Simulation summary

compound; symmetry; case; theory; result; experiment
Sr₂HfZr₂O₈; C2/m; -; PBEsol; "mean electronic relative permittivity 3.913; long-wavelength refractive index (mean over directions) 1.978"; -
Ra2ScBiO6; Fm-3m; -; r2SCAN; bulk modulus 133 GPa; -
Bi4SOSe2Cl4; Cm; +1.5% uniaxial strain along [001]; r²SCAN+D3(BJ); "longest distance from Bi to its first shell of neighbours 3.139 Å; mean transverse strain -0.415 %"; -
GaAlB₂N₄; Pm; -; LDA; volume 8.1 Å³ per atom; -
Rb₂MnSnS₄; I-42m; -; r²SCANh; volume 27.0 Å³ per atom; -
Sr2PtO4; Cmmm; -; PBEsol; highest zone-centre vibration of the computed cell 525.1 cm⁻¹; -
Sn2Pb3Se2Te3; R3m; -0.8% uniaxial strain along [1-100]; MACE-MPA-0 (machine-learned potential); "energy relative to the unstrained cell 0.253 meV/atom; uniaxial stress, positive in tension -0.312 GPa"; -
TaTiSi₂As₂; P4mm; -; PET-OMAD-S (machine-learned potential); "shear modulus (Hill average) 95.29 GPa; Young's modulus (Hill average) 234.0 GPa; elastic constant C11 237.9 GPa; elastic constant C12 105.8 GPa; elastic constant C13 82.42 GPa; elastic constant C33 272.4 GPa"; -
rhombohedral BN; -; +2% uniaxial strain along [11-20]; GFN1-xTB (tight binding); computed smallest direct gap 3.964 eV; BN (hexagonal (layered), P63/mmc): smallest direct gap = 6.42 eV (film, 300 K, photocurrent excitation spectroscopy)
ScHfZr₃; Cm; +0.8% biaxial strain in the (001) plane; r²SCAN+rVV10+SOC; density of states within about 0.2 eV of the Fermi level 1.418 states/eV per atom; -
K₂NaH₂F; Cm; -; PET-MAD-S 1.6 (machine-learned potential); volume 18.4 Å³ per atom; -
MgGa₂SiN₄; I-42m; -; PBEsol; "lowest optical phonon at the zone centre (negative if imaginary) 204.7 cm⁻¹; mean electronic relative permittivity 5.192; long-wavelength refractive index (mean over directions) 2.279; birefringence (extraordinary less ordinary index) 0.021"; -